Mo2VTa2 in #166 / HISS / cell volume per atom 16 Å³ per atom
Sn4AgCo in #123 / r2SCAN / mean density of states in a window of roughly ±0.2 eV centred on E_F 0.545 states/eV per atom / intraband plasma frequency ω_p (isotropic average) 5.060 eV / free-carrier plasma energy in the ab plane 5.074 eV / free-carrier plasma energy in the c direction 5.031 eV / orientation-averaged ρλ product 13.56 10⁻¹⁶ Ω m² / (ρλ)_ab 14.56 10⁻¹⁶ Ω m²
HgCd5Se2Te4 in #5 / PBEsol (remark: doubtful: the gap is so narrow that the bands may be inverted) / hole eff. mass (directional harmonic avg.) 0.076 m0
TaNbCN in #157 / PET-OMat-S (machine-learned potential) / Voigt–Reuss–Hill shear modulus 152.2 GPa / isotropic Young's modulus in the Voigt–Reuss–Hill (VRH) scheme 385.6 GPa / C11 453.2 GPa / C12 202.5 GPa / C13 143.1 GPa / C33 598.3 GPa
Zn2HgCd3Te6 in #8, (100)-plane biaxial strain: +3% / HISS / cell volume per atom 33 Å³ per atom
L12 FeNi3, (001)-plane biaxial strain: -1.2% / PBEsol+DMFT / computed E_g 0.0 eV
sinoite (Si2N2O) / HSE06+BSE / refractive index n at 589 nm with electron-hole interaction 1.869 [experimental value: refractive index 1.855 (at 589 nm, middle principal value)]
tetragonal HfO2, (100)-plane biaxial strain: +1.2% / r2SCAN / average ε_∞ 4.705 / long-wavelength refractive index n_∞ averaged over polarisation directions 2.169 [experimental value: unstrained HfO2 (phase not stated): electronic permittivity 4 (from refractive index squared), refractive index 1.95 (infrared)]